Simulation summary

Q: What does PBEsol give for Sc4Ir2Pt in R-3m?
A: The density of states within about 0.2 eV of the Fermi level is 0.509 states/eV per atom, the shear modulus (Hill average) is 55.06 GPa, the Young's modulus (Hill average) is 145.6 GPa, the elastic constant C11 is 209.4 GPa, the elastic constant C12 is 103.6 GPa and the elastic constant C13 is 102.6 GPa.

Q: What does PBEsol give for Mg2Ti3 in R-3m, No. 166?
A: The lowest optical phonon at the zone centre (negative if imaginary) is 155.4 cm⁻¹.

Task: estimate the HSE06 result for N2NbZr in P4/mmm, No. 123.
Answer: volume 11.2 Å³/atom

Q: What does HSE06 give for S2Te2VW in P3m1, No. 156 (at the lattice parameters of NbWS2Te2)?
A: The density of states within about 0.2 eV of the Fermi level is 0.149 states/eV per atom, the spin polarisation near the Fermi level is 17.78 % and the largest spin moment on one atom is 1.454 μB.

Task: estimate the HSE06+BSE result for SrBr2 in P42/mnm.
Answer: refractive index at 589 nm with excitons 1.886

Q: What does r2SCAN give for Ca2O6SrW in C2/m, No. 12?
A: The mean electron mass is 1.14 m_e.

Task: estimate the r2SCAN result for AuCu3Zn4 in P4/mmm, No. 123 (applied [100]–[001] shear of +4.5%).
Answer: mean distance to the nearest neighbour 2.539 Å, shortest distance from Zn to its first shell of neighbours 2.503 Å and longest distance from Zn to its first shell of neighbours 3.341 Å

Q: What does PBEsol give for ordered KCl0.5Br0.5 in P4/mmm, No. 123?
A: The lowest optical phonon at the zone centre (negative if imaginary) is 48.02 cm⁻¹, the mean electronic relative permittivity is 2.497, the long-wavelength refractive index (mean over directions) is 1.580 and the birefringence (extraordinary less ordinary index) is -0.002.

Q: What does r2SCAN give for ordered CsNaSe0.5Te0.5 in P4mm, No. 99?
A: The lattice constant a is 5.152 Å, the lattice constant c is 8.393 Å, the density is 3.864 g/cm³ and the mean distance to the nearest neighbour is 3.274 Å.

Task: estimate the r2SCAN result for C5Ge2Si3 in R3m.
Answer: energy of formation 0.58 eV/atom

Task: estimate the r2SCAN+SOC result for BaSrZn in P4/mmm, No. 123.
Answer: volume 40.6 Å³/atom

Task: estimate the HSE03 result for HfPdCuIn in F-43m (+1.5% biaxial strain in the (110) plane).
Answer: volume 17.3 Å³/atom

Q: What does vdW-DF2 give for CCu2Sc2 in R-3m, No. 166?
A: The density of states within about 0.2 eV of the Fermi level is 0.387 states/eV per atom.

Q: What does TM give for C3Hf4N in Cmmm, No. 65?
A: The density of states within about 0.2 eV of the Fermi level is 0.161 states/eV per atom.

Q: What does MACE-MPA-0 (machine-learned potential) give for Ba2O3Sr in Cmcm, No. 63?
A: The energy of formation is -2.63 eV/atom.

Q: What does PBEsol give for wurtzite zinc monosulfide (applied [0001]–[1-100] shear of +0.75%)?
A: The static permittivity is 8.8.
Measurements on unstrained ZnS (phase not stated) find a static permittivity of 8.7 (polycrystal, 298 K, DC).

Task: estimate the r2SCAN result for MoC (molybdenum monocarbide) in Cmcm, No. 63 (at the lattice parameters of MoB).
Answer: mean distance to the nearest neighbour 2.022 Å and mean distance from the C site to its 2 nearest neighbours 2.113 Å

Q: What does r2SCAN give for Ga2InSn in P4/mmm, No. 123 (remark: without LO-TO splitting)?
A: The top optical phonon is 125 cm-1.

Task: estimate the r2SCAN result for Y2ZrScP2 in Immm (-1.6% biaxial strain in the (001) plane).
Answer: lattice constant a 3.955 Å, lattice constant b 3.979 Å, lattice constant c 15.55 Å, density 5.104 g/cm³, mean distance to the nearest neighbour 2.845 Å and shortest distance from Sc to its first shell of neighbours 2.805 Å

Task: estimate the PBEsol result for CSiW2 in Pmn21, No. 31.
Answer: bulk modulus 258 GPa

Q: What does HSE06 give for BaNiSn3 in I4mm (-2% biaxial strain in the (001) plane)?
A: The density of states within about 0.2 eV of the Fermi level is 0.289 states/eV per atom, the energy relative to the unstrained cell is 8.031 meV/atom and the mean in-plane stress, positive in tension is -2.661 GPa.

Task: estimate the MACE-MPA-0 (machine-learned potential) result for Au2Mn in Immm, No. 71 (at the lattice parameters of MnPt2) (remark: without LO-TO splitting).
Answer: top optical phonon 228 cm-1

Q: What does PBEsol give for GaSnTi4 in P-6m2, No. 187 (-4.5% biaxial (11-20) strain at constant perpendicular cell length)?
A: The theoretical band gap is 0.00 eV.

Q: What does HISS give for BiCuO4 in Cmmm, No. 65 (+1% biaxial (001) strain at constant perpendicular cell length) (remark: doubtful: it relaxed to a cell whose proportions differ from the given one's by over 8%; without LO-TO splitting)?
A: The top optical phonon is 749 cm-1.

Q: What does DD-PBE0 give for ScInO3 in Pnma?
A: The theoretical band gap is 4.94 eV.

Task: estimate the LDA result for CaFMgO4P in C2/c, No. 15 (remark: doubtful: it includes the strain energy of another functional's geometry).
Answer: energy of formation -3.35 eV/atom

Q: What does TM give for V (vanadium metal) in Fddd, No. 70?
A: The volume is 13.5 Å³/atom.
As measured, V (Im-3m) has a volume of 13.94 Å³/atom (diffraction).

Task: estimate the vdW-DF-cx result for Ge2IrPdSr in I-4m2, No. 119.
Answer: density of states within about 0.2 eV of the Fermi level 0.572 states/eV per atom

Task: estimate the PBEsol result for Cu4Ag4Ge in I4/mmm (remark: without LO-TO splitting).
Answer: top optical phonon 199 cm-1

Task: estimate the r2SCAN+D3(BJ) result for CHf5 in R-3m, No. 166.
Answer: energy of formation -0.34 eV/atom

Q: What does r2SCAN give for Pb2SeSnTe2 in Cm, No. 8 (remark: doubtful: the cells may differ in a second way, such as a distortion that only some of them made, so their differences needn't come from the stated change)?
A: The theoretical band gap is 0.60 eV.

Q: What does WC give for Fe3Al2Ge in P-3m1?
A: The volume is 11.5 Å³/atom.